Relaxed structures from a DFT study of interstitial Cr in Sb2Te3 (R-3m)

They can include metastable forms and reference structures, such as a clean host or a free molecule. Learned potentials proposed many of the starting structures, and made any amorphous part.

A periodic cell (CrSb20Te30, atomic moments summing to 2.2 μB), relaxed in r2SCAN+rVV10 with forces of up to 0.19 eV/Å left:
51
Lattice="10.7161 -3.7122 0 -4.2864 2.4748 -10.3073 0 14.8487 0" pbc="T T T"
Te 2.171 6.196 -10.302
Cr 4.36 7.338 -8.936
Sb 6.458 1.169 -8.38
Sb -0.015 12.418 -8.361
Sb 4.285 12.352 -8.366
Sb -2.138 16.111 -8.381
Sb 2.134 1.213 -8.33
Sb 4.317 4.678 -8.323
Sb 0.027 4.946 -8.344
Sb -2.161 8.663 -8.343
Sb 6.629 8.756 -8.272
Sb 2.037 8.77 -7.974
Te 4.272 -0.018 -6.671
Te -2.161 3.71 -6.65
Te 2.139 3.735 -6.601
Te 6.432 3.703 -6.617
Te -2.129 11.12 -6.595
Te 6.424 11.228 -6.636
Te -0.038 14.889 -6.636
Te -0.133 7.394 -6.542
Te 2.066 11.335 -6.538
Te 4.088 7.706 -6.297
Te 8.6 2.405 -3.804
Te 8.575 9.799 -3.764
Te 0.07 9.867 -3.767
Te 6.445 -1.213 -3.702
Te 0.042 2.448 -3.733
Te 4.305 2.441 -3.688
Te 2.193 6.134 -3.718
Te 6.425 6.158 -3.749
Te 2.128 13.608 -3.659
Te 4.3 9.963 -3.641
Sb 8.608 4.923 -2.209
Sb 0.023 4.932 -2.051
Sb 8.535 -2.421 -2.034
Sb 2.133 1.247 -1.99
Sb 6.434 1.22 -2.017
Sb 4.293 4.966 -1.987
Sb 2.182 8.657 -1.976
Sb 6.44 8.664 -2.011
Sb -0.059 12.378 -2.04
Sb 4.242 12.376 -1.895
Te 8.587 -0.123 -0.093
Te 0.033 7.379 -0.081
Te 2.159 11.159 -0.069
Te 4.306 0.047 -0.007
Te 2.142 3.72 -0.015
Te 8.562 7.334 -0.011
Te 4.295 7.433 -0.014
Te 6.441 11.133 -0.033
Te 10.694 11.105 -0.024

A periodic cell (CrSb38Te57, charge +1, atomic moments summing to 3.9 μB), relaxed in r2SCAN+rVV10:
96
Lattice="-4.2864 9.8991 -10.3073 -15.0026 3.7122 0 -4.2864 12.3739 10.3073" pbc="T T T"
Te -4.288 9.898 -10.302
Sb -17.156 12.372 -8.33
Sb -12.87 12.354 -8.322
Sb -8.571 12.377 -8.292
Te -4.284 7.418 -6.613
Te -15.007 11.135 -6.623
Te -10.722 11.137 -6.608
Te -6.421 11.141 -6.613
Te -17.142 14.847 -6.636
Te -12.866 14.835 -6.628
Te -8.585 14.853 -6.625
Te -10.726 6.179 -3.695
Te -6.428 6.184 -3.699
Te -17.142 9.902 -3.685
Te -12.863 9.906 -3.695
Te -8.573 9.896 -3.706
Te -4.283 9.895 -3.699
Te -15.009 13.621 -3.686
Te -10.711 13.625 -3.685
Te -6.428 13.615 -3.698
Te -17.151 17.322 -3.694
Te -12.853 17.333 -3.664
Te -8.557 17.317 -3.676
Sb -12.869 4.947 -1.978
Sb -8.577 4.94 -2.017
Sb -4.28 4.97 -1.984
Sb -14.993 8.666 -1.979
Sb -10.725 8.66 -2.011
Sb -6.429 8.657 -2.008
Sb -17.158 12.37 -1.986
Sb -12.868 12.394 -2.011
Sb -8.572 12.373 -2.009
Sb -19.291 16.087 -2.012
Sb -15.043 16.092 -1.972
Sb -6.423 16.083 -1.977
Sb -17.162 19.777 -1.959
Sb -8.537 19.773 -1.954
Sb -10.659 16.085 -1.947
Sb -12.85 19.803 -1.83
Te -10.715 3.705 0.003
Te -6.431 3.708 -0.002
Te -2.148 3.718 -0.006
Te -12.857 7.427 -0.008
Te -8.575 7.408 -0.022
Te -4.294 7.436 -0.003
Te -15.007 11.143 0.004
Te -10.729 11.143 -0.021
Te -6.423 11.141 -0.017
Te -8.566 14.84 -0.006
Te -17.151 14.855 0.001
Te -12.865 14.854 0.005
Te -19.28 18.553 0.003
Te -15.011 18.554 0.015
Te -10.705 18.553 0.021
Te -21.427 22.267 -0.002
Te -17.143 22.263 0.003
Te -12.858 22.287 0.019
Sb -8.583 9.89 1.828
Sb -10.772 13.612 1.947
Sb -10.705 6.137 1.951
Sb -6.453 6.139 1.954
Sb -14.996 6.19 1.973
Sb -17.158 9.913 1.979
Sb -12.894 9.923 1.953
Sb -4.27 9.919 1.96
Sb -15.005 13.615 1.981
Sb -6.39 13.602 1.973
Sb -17.144 17.32 2.014
Sb -12.861 17.323 2.005
Sb -8.565 17.302 2.01
Sb -19.276 21.039 1.985
Sb -15.007 21.04 2.006
Sb -10.707 21.037 2.009
Te -15.006 8.674 3.672
Te -10.709 8.667 3.662
Te -6.441 8.656 3.662
Te -17.156 12.38 3.68
Te -12.872 12.377 3.677
Te -8.578 12.365 3.664
Te -19.283 16.085 3.695
Te -15.002 16.082 3.7
Te -10.722 16.072 3.684
Te -6.424 16.074 3.684
Te -17.148 19.803 3.698
Te -12.86 19.801 3.701
Cr -8.568 9.898 5.149
Te -14.992 11.129 6.625
Te -10.702 11.136 6.642
Te -6.436 11.131 6.645
Te -17.143 14.835 6.631
Te -12.846 14.84 6.623
Te -8.567 14.863 6.628
Te -19.294 18.564 6.632
Sb -14.992 13.596 8.324
Sb -10.691 13.651 8.35
Sb -6.441 13.661 8.354

A periodic cell (CrSb20Te30, charge +1, atomic moments summing to 3.9 μB), relaxed in r2SCAN+rVV10:
51
Lattice="10.7161 -3.7122 0 -4.2864 2.4748 -10.3073 0 14.8487 0" pbc="T T T"
Cr 2.19 3.671 -9.328
Sb -2.132 8.663 -8.365
Sb 6.453 8.656 -8.39
Sb -0.015 12.32 -8.362
Sb 4.306 12.32 -8.389
Sb 2.143 1.01 -8.298
Sb 6.425 1.193 -8.343
Sb 2.15 8.674 -8.346
Sb -2.154 16.041 -8.345
Sb -0.114 5.029 -8.204
Sb 4.412 5.032 -8.185
Te -2.168 11.134 -6.658
Te 2.13 11.139 -6.666
Te 6.42 11.116 -6.661
Te 4.292 -0.054 -6.627
Te -2.205 3.674 -6.603
Te 6.462 3.684 -6.602
Te -0.023 7.506 -6.583
Te 4.285 7.518 -6.591
Te -0.06 14.804 -6.615
Te 2.106 3.73 -6.549
Te 6.449 -1.3 -3.754
Te 0.009 2.451 -3.724
Te 4.268 2.453 -3.743
Te 8.615 2.452 -3.75
Te 6.446 6.125 -3.721
Te 2.168 6.178 -3.721
Te 8.592 9.828 -3.728
Te 0.033 9.882 -3.71
Te 4.314 9.862 -3.725
Te 2.168 13.585 -3.704
Sb 6.423 1.229 -2.165
Sb 6.432 8.627 -2.054
Sb 8.585 -2.517 -2.043
Sb 2.116 1.232 -2.022
Sb 4.255 4.944 -2.013
Sb 8.584 4.938 -2.029
Sb 0.02 4.954 -2.013
Sb 2.144 8.654 -2.003
Sb 4.291 12.349 -2.033
Sb 0.005 12.356 -2.003
Te 4.229 -0.059 -0.071
Te 8.662 -0.081 -0.095
Te 6.427 3.759 -0.065
Te 2.135 3.699 -0.021
Te 0.003 7.401 -0.028
Te 4.285 7.399 -0.024
Te 8.577 7.396 -0.04
Te 2.149 11.126 -0.03
Te 6.431 11.085 -0.032
Te 0.001 14.831 -0.026

A periodic cell (CrSb20Te30, charge +3, net moment 3 μB), relaxed in HSE06:
51
Lattice="10.7161 -3.7122 0 -4.2864 2.4748 -10.3073 0 14.8487 0" pbc="T T T"
Te -0.006 2.469 -10.286
Te 2.145 6.205 -10.301
Te -0.01 9.911 -10.281
Te 2.162 13.629 -10.221
Sb 6.444 8.648 -8.491
Sb 2.092 8.696 -8.351
Sb -2.062 16.088 -8.379
Sb 6.413 1.149 -8.321
Sb 2.162 1.26 -8.275
Sb 4.28 4.887 -8.338
Sb 0.025 4.962 -8.326
Sb -2.182 8.56 -8.275
Sb 0.032 12.44 -8.329
Sb 4.204 12.374 -8.342
Te -2.132 3.702 -6.67
Te 6.399 3.67 -6.657
Te 4.273 7.427 -6.68
Te 6.424 11.028 -6.668
Te -2.183 11.153 -6.676
Te 4.27 0.002 -6.632
Te 2.142 3.752 -6.627
Te -0.029 7.454 -6.631
Te 2.102 11.173 -6.638
Te 0.013 14.89 -6.63
Cr 6.429 8.66 -5.155
Te 6.46 -1.198 -3.657
Te 0.003 2.434 -3.686
Te 8.591 2.472 -3.678
Te 2.131 6.143 -3.683
Te 0.043 9.862 -3.674
Te 2.175 13.58 -3.678
Te 4.277 2.484 -3.64
Te 6.436 6.294 -3.642
Te 4.328 9.882 -3.633
Te 8.591 9.896 -3.632
Sb 8.58 -2.416 -1.985
Sb 2.119 1.225 -1.984
Sb 6.45 1.326 -1.989
Sb -0.019 4.924 -2.031
Sb 8.66 4.947 -1.967
Sb 2.116 8.594 -1.987
Sb 0.055 12.339 -1.957
Sb 4.326 12.476 -2.031
Sb 4.205 4.947 -1.936
Sb 6.415 8.673 -1.817
Te -0.015 7.404 -0.09
Te 8.573 -0.002 -0.003
Te 2.15 3.716 -0.026
Te 8.574 7.424 -0.001
Te 2.154 11.123 -0.03
Te 0.001 14.827 -0.011

A periodic cell (CrSb20Te30, charge +2, net moment 4 μB), relaxed in HSE06:
51
Lattice="10.7161 -3.7122 0 -4.2864 2.4748 -10.3073 0 14.8487 0" pbc="T T T"
Te -0.012 2.477 -10.288
Te 2.148 6.2 -10.296
Te -0.004 9.904 -10.27
Te 4.289 9.902 -10.304
Te 2.16 13.631 -10.238
Sb 6.444 8.647 -8.483
Sb 4.311 4.884 -8.366
Sb 2.098 8.707 -8.358
Sb 4.213 12.387 -8.358
Sb -2.079 16.09 -8.367
Sb 6.431 1.158 -8.346
Sb 2.159 1.258 -8.294
Sb 0.046 4.949 -8.347
Sb -2.155 8.56 -8.314
Sb 0.024 12.428 -8.341
Te 4.264 0.016 -6.651
Te -2.14 3.705 -6.681
Te 2.147 3.744 -6.654
Te 6.413 3.668 -6.68
Te -0.02 7.448 -6.654
Te 4.302 7.442 -6.682
Te -2.171 11.138 -6.703
Te 6.408 11.053 -6.67
Te 2.1 11.177 -6.659
Te 0 14.886 -6.644
Cr 6.425 8.656 -5.159
Te -0.005 2.447 -3.665
Te 8.595 2.467 -3.652
Te 2.141 6.151 -3.667
Te 2.165 13.583 -3.655
Te 6.442 -1.197 -3.643
Te 4.278 2.486 -3.635
Te 6.453 6.278 -3.631
Te 0.049 9.86 -3.642
Te 4.319 9.899 -3.602
Te 8.563 9.873 -3.633
Sb 8.546 -2.425 -1.983
Sb 2.1 1.232 -1.968
Sb 6.43 1.315 -1.965
Sb -0.017 4.921 -2.005
Sb 4.221 4.949 -1.96
Sb 2.133 8.607 -1.972
Sb 4.3 12.47 -1.994
Sb 8.657 4.929 -1.948
Sb 0.053 12.329 -1.939
Sb 6.421 8.671 -1.808
Te -0.013 7.404 -0.069
Te 8.57 -0.001 -0.007
Te 2.151 3.715 -0.028
Te 2.152 11.133 -0.038
Te -0.006 14.835 -0.018

A periodic cell (CrSb20Te30, charge +1, net moment 5 μB), relaxed in HSE06:
51
Lattice="10.7161 -3.7122 0 -4.2864 2.4748 -10.3073 0 14.8487 0" pbc="T T T"
Te 2.145 6.2 -10.304
Te -0.002 9.903 -10.283
Te 2.143 13.627 -10.278
Sb 6.447 8.654 -8.454
Sb 0.025 12.42 -8.354
Sb 4.267 12.378 -8.352
Sb -2.105 16.1 -8.379
Sb 2.156 1.247 -8.309
Sb 6.433 1.179 -8.343
Sb 4.301 4.893 -8.348
Sb 0.023 4.953 -8.343
Sb -2.168 8.581 -8.331
Sb 2.114 8.7 -8.349
Te 4.273 0 -6.657
Te -2.151 3.709 -6.676
Te 2.141 3.733 -6.654
Te 6.409 3.682 -6.664
Te -0.027 7.438 -6.664
Te 4.29 7.429 -6.673
Te -2.173 11.147 -6.687
Te 6.423 11.141 -6.694
Te 2.112 11.165 -6.668
Te -0.005 14.878 -6.666
Cr 6.432 8.659 -5.158
Te 0.003 2.453 -3.657
Te 8.588 2.473 -3.652
Te 6.452 -1.208 -3.646
Te 4.295 2.478 -3.635
Te 2.15 6.157 -3.646
Te 6.439 6.182 -3.616
Te 0.033 9.87 -3.643
Te 4.319 9.886 -3.625
Te 8.572 9.891 -3.638
Te 2.171 13.594 -3.647
Sb 8.558 -2.419 -1.964
Sb 2.121 1.232 -1.969
Sb 6.427 1.295 -1.966
Sb -0.012 4.939 -2.001
Sb 8.595 4.945 -1.96
Sb 2.12 8.614 -1.959
Sb 0.028 12.335 -1.962
Sb 4.314 12.453 -1.981
Sb 4.249 4.934 -1.932
Sb 6.415 8.669 -1.857
Te 4.289 0.007 -0.004
Te 8.574 -0.001 -0.003
Te 2.142 3.703 -0.001
Te 0.002 7.407 -0.033
Te 8.574 7.424 -0.002
Te 2.148 11.133 -0.028
Te 0 14.834 -0.007

A periodic cell (CrSb20Te30, net moment 4 μB), relaxed in HSE06:
51
Lattice="10.7161 -3.7122 0 -4.2864 2.4748 -10.3073 0 14.8487 0" pbc="T T T"
Te 2.146 6.203 -10.302
Te 0.002 9.9 -10.279
Te 4.29 9.898 -10.305
Te 2.144 13.634 -10.281
Sb 6.436 1.182 -8.358
Sb 4.301 4.891 -8.363
Sb 2.107 8.704 -8.352
Sb 6.441 8.658 -8.441
Sb 0.036 12.425 -8.358
Sb 4.259 12.378 -8.362
Sb -2.097 16.102 -8.397
Sb 2.156 1.245 -8.315
Sb 0.02 4.952 -8.347
Sb -2.169 8.586 -8.347
Te 4.274 0.003 -6.677
Te -2.156 3.708 -6.691
Te 2.137 3.732 -6.673
Te 6.411 3.68 -6.688
Te -0.033 7.435 -6.679
Te 4.291 7.427 -6.685
Te -2.169 11.149 -6.702
Te 6.417 11.147 -6.709
Te 2.103 11.167 -6.672
Te -0.012 14.878 -6.675
Cr 6.43 8.665 -5.174
Te 6.45 -1.208 -3.631
Te 0.005 2.455 -3.638
Te 4.298 2.479 -3.626
Te 8.586 2.475 -3.632
Te 2.153 6.16 -3.632
Te 6.446 6.186 -3.592
Te 0.044 9.864 -3.633
Te 4.326 9.878 -3.605
Te 8.571 9.885 -3.626
Te 2.178 13.594 -3.635
Sb 8.56 -2.419 -1.961
Sb 2.123 1.233 -1.963
Sb 6.426 1.293 -1.958
Sb -0.015 4.942 -1.984
Sb 0.041 12.328 -1.957
Sb 4.31 12.45 -1.969
Sb 4.241 4.933 -1.925
Sb 8.598 4.945 -1.946
Sb 2.111 8.609 -1.949
Sb 6.421 8.669 -1.855
Te 4.288 0.006 -0.005
Te 8.572 -0.002 -0.005
Te 2.142 3.703 -0.002
Te 0.002 7.402 -0.024
Te 2.147 11.132 -0.028
Te -0.002 14.83 -0.011

A periodic cell (CrSb20Te30, charge +4, net moment 2 μB), relaxed in HSE06:
51
Lattice="10.7161 -3.7122 0 -4.2864 2.4748 -10.3073 0 14.8487 0" pbc="T T T"
Te 2.166 6.194 -10.29
Te 0.011 9.882 -10.234
Te 2.137 13.629 -10.217
Sb 6.433 8.655 -8.508
Sb 2.068 8.712 -8.37
Sb -2.077 16.105 -8.4
Sb 6.429 1.144 -8.332
Sb 2.161 1.269 -8.266
Sb 4.307 4.862 -8.324
Sb 0.016 4.97 -8.308
Sb -2.205 8.538 -8.26
Sb 4.221 12.386 -8.349
Sb 0.051 12.49 -8.31
Te -2.131 3.688 -6.675
Te 4.349 7.451 -6.655
Te 6.423 11.051 -6.687
Te 2.068 11.2 -6.651
Te 4.277 0 -6.643
Te 6.391 3.619 -6.641
Te 2.158 3.762 -6.627
Te -0.022 7.444 -6.626
Te -2.227 11.174 -6.642
Te -0.012 14.899 -6.628
Cr 6.423 8.656 -5.156
Te 6.464 -1.147 -3.681
Te -0.012 2.425 -3.691
Te 8.584 2.478 -3.661
Te 2.155 6.135 -3.684
Te 0.078 9.837 -3.655
Te 4.366 9.863 -3.664
Te 8.512 9.864 -3.661
Te 2.169 13.589 -3.68
Te 4.274 2.499 -3.637
Te 6.437 6.274 -3.62
Sb 8.551 -2.406 -2.03
Sb 2.133 1.217 -2.001
Sb 6.438 1.335 -1.976
Sb -0.017 4.914 -2.033
Sb 8.649 4.936 -1.958
Sb 2.105 8.546 -2.008
Sb 4.351 12.498 -2.045
Sb 4.221 4.934 -1.92
Sb 0.086 12.326 -1.926
Sb 6.424 8.668 -1.792
Te 0.008 7.405 -0.091
Te 2.134 11.151 -0.075
Te 4.285 -0.012 -0.001
Te 8.572 -0.003 -0.003
Te 2.141 3.726 -0.005
Te 8.574 7.425 0.001
Te 10.693 11.127 -0.023

A periodic cell (CrSb20Te30, net moment 2 μB), relaxed in HSE06 with forces of up to 0.11 eV/Å left:
51
Lattice="10.7161 -3.7122 0 -4.2864 2.4748 -10.3073 0 14.8487 0" pbc="T T T"
Te -0.013 2.483 -10.295
Te 2.152 6.198 -10.281
Te 0.015 9.913 -10.256
Te 4.284 9.919 -10.301
Te 2.157 13.643 -10.242
Sb 6.421 8.588 -8.482
Sb 6.418 1.141 -8.363
Sb 0.068 4.927 -8.38
Sb 4.343 4.877 -8.375
Sb 2.067 8.719 -8.357
Sb -0.003 12.442 -8.381
Sb 2.158 1.241 -8.307
Sb -2.151 8.565 -8.337
Sb 4.202 12.336 -8.324
Sb -2.102 16.096 -8.336
Te 4.256 0.041 -6.654
Te -2.147 3.695 -6.683
Te 6.443 3.657 -6.699
Te 2.152 3.767 -6.676
Te 4.384 7.418 -6.657
Te -0.015 7.476 -6.682
Te 6.395 11.076 -6.675
Te -2.148 11.165 -6.712
Te 2.108 11.151 -6.662
Te -0.015 14.886 -6.646
Cr 6.426 8.66 -5.137
Te -0.01 2.427 -3.652
Te 2.156 6.146 -3.657
Te 8.513 9.892 -3.676
Te 6.405 -1.177 -3.647
Te 4.274 2.499 -3.63
Te 8.589 2.485 -3.631
Te 6.475 6.275 -3.61
Te 0.051 9.888 -3.63
Te 4.278 9.888 -3.635
Te 2.173 13.553 -3.622
Sb 8.495 -2.445 -2.042
Sb -0.045 4.934 -2.019
Sb 2.198 8.601 -1.963
Sb 2.061 1.243 -1.909
Sb 6.415 1.324 -1.949
Sb 4.208 4.91 -1.945
Sb 8.676 5 -1.941
Sb 0.115 12.311 -1.933
Sb 4.298 12.452 -1.95
Sb 6.454 8.681 -1.817
Te 2.16 11.127 -0.056
Te 8.566 -0.003 -0.006
Te 2.148 3.707 -0.033
Te 0.008 7.405 -0.049
Te 10.697 11.127 -0.033

A periodic cell (CrSb20Te30, net moment 6 μB), relaxed in HSE06:
51
Lattice="10.7161 -3.7122 0 -4.2864 2.4748 -10.3073 0 14.8487 0" pbc="T T T"
Te 2.142 6.206 -10.3
Te -0.006 9.903 -10.277
Te 4.289 9.899 -10.306
Te 2.138 13.636 -10.281
Sb 4.305 4.881 -8.388
Sb 0.033 4.955 -8.363
Sb 6.459 8.639 -8.448
Sb 2.121 8.696 -8.356
Sb 0.044 12.419 -8.374
Sb 4.269 12.376 -8.355
Sb -2.11 16.1 -8.374
Sb 2.151 1.247 -8.315
Sb 6.433 1.186 -8.345
Sb -2.151 8.591 -8.332
Te 4.261 0.006 -6.672
Te -2.154 3.712 -6.685
Te 2.136 3.738 -6.673
Te 6.405 3.685 -6.687
Te -0.016 7.437 -6.674
Te 4.294 7.422 -6.692
Te -2.168 11.15 -6.681
Te 6.414 11.15 -6.693
Te 2.114 11.178 -6.675
Te -0.007 14.877 -6.674
Cr 6.431 8.659 -5.153
Te 6.446 -1.208 -3.63
Te 0.006 2.455 -3.645
Te 4.292 2.477 -3.628
Te 8.595 2.479 -3.639
Te 2.15 6.159 -3.641
Te 6.448 6.18 -3.604
Te 0.036 9.864 -3.636
Te 4.316 9.884 -3.628
Te 8.575 9.895 -3.625
Te 2.163 13.6 -3.63
Sb 8.553 -2.416 -1.961
Sb 6.422 1.287 -1.967
Sb -0.015 4.935 -2.001
Sb 2.118 8.62 -1.954
Sb 0.037 12.338 -1.953
Sb 4.296 12.433 -1.964
Sb 2.109 1.228 -1.936
Sb 4.243 4.929 -1.938
Sb 8.601 4.943 -1.945
Sb 6.408 8.656 -1.842
Te 4.284 0.015 -0.005
Te 8.572 -0.002 -0.007
Te 2.141 3.704 -0.003
Te 0.011 7.402 -0.023
Te 2.151 11.135 -0.036
Te -0.001 14.833 -0.013

A periodic cell (CrSb20Te30, charge -2), relaxed in HSE06:
51
Lattice="10.7161 -3.7122 0 -4.2864 2.4748 -10.3073 0 14.8487 0" pbc="T T T"
Te 6.347 6.253 -10.292
Te 2.251 6.265 -10.248
Cr 4.313 7.425 -8.729
Sb 2.156 1.243 -8.373
Sb 6.469 1.19 -8.406
Sb 4.366 4.838 -8.394
Sb 0.061 4.921 -8.381
Sb 4.281 12.326 -8.368
Sb -2.174 16.077 -8.417
Sb -2.155 8.611 -8.311
Sb 6.584 8.609 -8.307
Sb 0.029 12.391 -8.256
Sb 2.083 8.71 -8.102
Te 4.301 -0.003 -6.759
Te -2.143 3.693 -6.741
Te 2.145 3.733 -6.679
Te 6.415 11.201 -6.694
Te -0.07 14.893 -6.701
Te 6.457 3.7 -6.644
Te -0.102 7.278 -6.625
Te -2.112 11.073 -6.576
Te 2.131 11.475 -6.499
Te 3.97 7.668 -6.261
Te 8.655 2.421 -3.784
Te 0.026 9.854 -3.802
Te 6.487 -1.153 -3.674
Te 2.215 6.101 -3.652
Te 6.402 6.191 -3.748
Te 8.55 9.752 -3.716
Te 0.037 2.495 -3.633
Te 4.324 2.452 -3.647
Te 4.266 9.938 -3.615
Te 2.109 13.655 -3.63
Sb 8.613 4.945 -2.235
Sb 8.491 -2.421 -1.99
Sb 6.461 1.246 -2.027
Sb 0.026 4.94 -2.01
Sb 4.318 4.974 -1.979
Sb 6.452 8.648 -1.963
Sb -0.084 12.315 -2.03
Sb 2.123 1.213 -1.949
Sb 2.229 8.666 -1.944
Sb 4.191 12.377 -1.882
Te 8.587 -0.157 -0.12
Te 4.232 7.462 -0.083
Te 6.418 11.12 -0.052
Te 2.185 11.156 -0.123
Te 4.331 0.023 -0.045
Te 2.148 3.75 -0.008
Te 8.542 7.29 -0.035
Te 10.688 11.094 -0.045

A periodic cell (CrSb20Te30, charge -2, net moment 2 μB), relaxed in HSE06:
51
Lattice="10.7161 -3.7122 0 -4.2864 2.4748 -10.3073 0 14.8487 0" pbc="T T T"
Cr 4.403 7.293 -8.929
Sb 6.473 1.17 -8.411
Sb 0.025 4.942 -8.399
Sb -2.136 8.654 -8.389
Sb -2.164 16.121 -8.413
Sb 2.117 1.232 -8.349
Sb 4.325 4.621 -8.279
Sb 0.05 12.43 -8.323
Sb 4.255 12.38 -8.319
Sb 6.655 8.798 -8.238
Sb 2.076 8.676 -7.945
Te 4.285 -0.006 -6.73
Te -2.151 3.737 -6.707
Te -0.045 14.924 -6.679
Te 2.109 3.745 -6.597
Te 6.468 3.693 -6.622
Te -0.151 7.34 -6.595
Te -2.113 11.105 -6.639
Te 6.433 11.269 -6.594
Te 2.09 11.472 -6.484
Te 4.115 7.741 -6.27
Te 6.42 -1.273 -3.757
Te 8.607 2.419 -3.754
Te 0.049 9.829 -3.756
Te 0.023 2.427 -3.734
Te 2.176 6.131 -3.696
Te 6.421 6.187 -3.707
Te 8.576 9.715 -3.741
Te 4.293 2.467 -3.639
Te 4.284 9.971 -3.607
Te 2.117 13.647 -3.645
Sb 8.64 4.936 -2.175
Sb 8.498 -2.359 -2.096
Sb 0.013 4.942 -2.058
Sb 2.086 1.199 -1.982
Sb 6.427 1.29 -2.001
Sb 4.309 4.971 -1.988
Sb 6.487 8.63 -1.972
Sb -0.087 12.332 -2.027
Sb 2.23 8.648 -1.934
Sb 4.223 12.364 -1.933
Te 8.568 -0.137 -0.149
Te 0.018 7.38 -0.1
Te 8.548 7.355 -0.053
Te 4.295 0.041 -0.001
Te 2.147 3.73 -0.001
Te 6.452 3.673 -0.048
Te 4.277 7.439 -0.032
Te 2.152 11.137 -0.048
Te 6.431 11.143 -0.002
Te 10.681 11.105 -0.022

A periodic cell (CrSb20Te30, charge +4, net moment 4 μB), relaxed in HSE06:
51
Lattice="10.7161 -3.7122 0 -4.2864 2.4748 -10.3073 0 14.8487 0" pbc="T T T"
Te -0.006 2.487 -10.293
Te 2.145 6.226 -10.305
Te 0 9.931 -10.288
Te 2.157 13.651 -10.221
Sb 6.441 8.668 -8.496
Sb 2.083 8.71 -8.365
Sb -2.06 16.109 -8.387
Sb 6.402 1.164 -8.318
Sb 2.155 1.275 -8.27
Sb 4.265 4.914 -8.319
Sb 0.013 4.983 -8.314
Sb -2.195 8.577 -8.263
Sb 4.198 12.392 -8.345
Sb 0.033 12.456 -8.334
Te -2.13 3.719 -6.667
Te 4.261 7.438 -6.676
Te 6.432 11.051 -6.676
Te -2.172 11.168 -6.672
Te 4.275 0.02 -6.627
Te 6.396 3.686 -6.643
Te 2.141 3.774 -6.614
Te -0.029 7.477 -6.625
Te 2.103 11.196 -6.637
Te 0.01 14.905 -6.628
Cr 6.431 8.676 -5.165
Te 6.463 -1.171 -3.68
Te 0.003 2.453 -3.709
Te 4.273 2.506 -3.66
Te 8.587 2.492 -3.7
Te 2.135 6.167 -3.703
Te 6.431 6.304 -3.651
Te 0.042 9.875 -3.693
Te 4.321 9.903 -3.656
Te 8.599 9.923 -3.652
Te 2.174 13.599 -3.702
Sb -0.008 4.95 -2.056
Sb 4.338 12.502 -2.058
Sb 8.599 -2.394 -1.994
Sb 2.129 1.245 -2.004
Sb 6.459 1.348 -2.013
Sb 8.66 4.966 -1.975
Sb 2.111 8.615 -2
Sb 0.061 12.366 -1.976
Sb 4.208 4.962 -1.939
Sb 6.42 8.695 -1.839
Te -0.011 7.422 -0.106
Te 8.575 0.018 -0.011
Te 2.15 3.736 -0.035
Te 8.574 7.443 -0.009
Te 2.145 11.143 -0.037
Te -0.001 14.849 -0.022

A periodic cell (CrSb20Te30, charge -2, net moment 4 μB), relaxed in HSE06:
51
Lattice="10.7161 -3.7122 0 -4.2864 2.4748 -10.3073 0 14.8487 0" pbc="T T T"
Te 2.155 6.2 -10.292
Te 0.016 9.895 -10.271
Te 4.295 9.91 -10.291
Te 2.136 13.63 -10.287
Sb 6.421 1.187 -8.388
Sb 0.035 4.93 -8.365
Sb 4.303 4.867 -8.366
Sb -2.131 8.561 -8.368
Sb 6.43 8.569 -8.38
Sb 2.094 8.719 -8.361
Sb 0.009 12.435 -8.41
Sb 4.281 12.356 -8.36
Sb -2.15 16.107 -8.358
Sb 2.144 1.218 -8.334
Te 4.243 0.035 -6.694
Te 6.439 3.645 -6.708
Te -2.138 3.714 -6.705
Te 2.13 3.744 -6.677
Te 4.337 7.361 -6.668
Te -0.024 7.464 -6.69
Te -2.158 11.139 -6.69
Te 2.127 11.142 -6.696
Te -0.019 14.857 -6.681
Te 6.389 11.301 -6.617
Cr 6.422 8.724 -5.235
Te 0.008 2.418 -3.651
Te 8.515 9.912 -3.667
Te 6.43 -1.166 -3.635
Te 4.283 2.482 -3.624
Te 8.613 2.492 -3.588
Te 2.155 6.174 -3.604
Te 6.467 6.166 -3.611
Te 0.028 9.884 -3.599
Te 4.315 9.861 -3.633
Te 2.178 13.533 -3.627
Sb 8.554 -2.416 -2.01
Sb 2.084 1.244 -1.961
Sb 6.428 1.267 -1.945
Sb 4.282 4.914 -1.943
Sb -0.016 4.996 -1.948
Sb 8.584 4.99 -1.913
Sb 2.171 8.62 -1.92
Sb 6.45 8.693 -1.879
Sb 0.061 12.309 -1.949
Sb 4.271 12.445 -1.929
Te 4.271 0.019 -0.009
Te 8.57 -0.02 -0.014
Te 2.156 3.671 -0.015
Te 0.012 7.405 -0.004
Te 2.136 11.141 -0.037
Te -0.009 14.83 -0.02

A periodic cell (CrSb20Te30, charge +3, net moment 3 μB), relaxed in DD-RSH-CAM:
51
Lattice="10.7161 -3.7122 0 -4.2864 2.4748 -10.3073 0 14.8487 0" pbc="T T T"
Te 0.003 2.488 -10.291
Te 2.145 6.208 -10.305
Te -0.02 9.912 -10.283
Te 2.159 13.646 -10.232
Sb 6.447 8.642 -8.5
Sb -2.067 16.09 -8.374
Sb 6.411 1.156 -8.308
Sb 2.158 1.266 -8.262
Sb 4.274 4.882 -8.338
Sb 0.022 4.964 -8.311
Sb -2.178 8.553 -8.282
Sb 2.087 8.695 -8.349
Sb 0.036 12.438 -8.327
Sb 4.21 12.378 -8.338
Te 4.24 7.403 -6.692
Te -2.15 11.129 -6.683
Te 6.424 11.069 -6.672
Te 4.263 0.003 -6.604
Te -2.136 3.707 -6.643
Te 6.396 3.675 -6.631
Te 2.134 3.753 -6.592
Te -0.026 7.453 -6.608
Te 2.103 11.175 -6.616
Te 0.007 14.89 -6.606
Cr 6.429 8.659 -5.156
Te 6.463 -1.203 -3.683
Te 0.011 2.434 -3.721
Te 4.28 2.479 -3.668
Te 8.598 2.471 -3.705
Te 2.137 6.143 -3.706
Te 0.043 9.86 -3.695
Te 2.172 13.583 -3.701
Te 6.437 6.252 -3.637
Te 4.296 9.907 -3.627
Te 8.622 9.918 -3.621
Sb 8.586 -2.411 -1.986
Sb 2.122 1.223 -1.998
Sb 6.451 1.319 -2.002
Sb -0.015 4.918 -2.045
Sb 8.654 4.944 -1.97
Sb 2.111 8.597 -1.988
Sb 0.06 12.341 -1.959
Sb 4.322 12.483 -2.024
Sb 4.211 4.944 -1.941
Sb 6.412 8.679 -1.808
Te -0.013 7.388 -0.078
Te 8.573 -0.002 -0.003
Te 2.141 3.698 -0.02
Te 8.574 7.424 -0.001
Te 2.164 11.122 -0.028
Te 0 14.825 -0.007
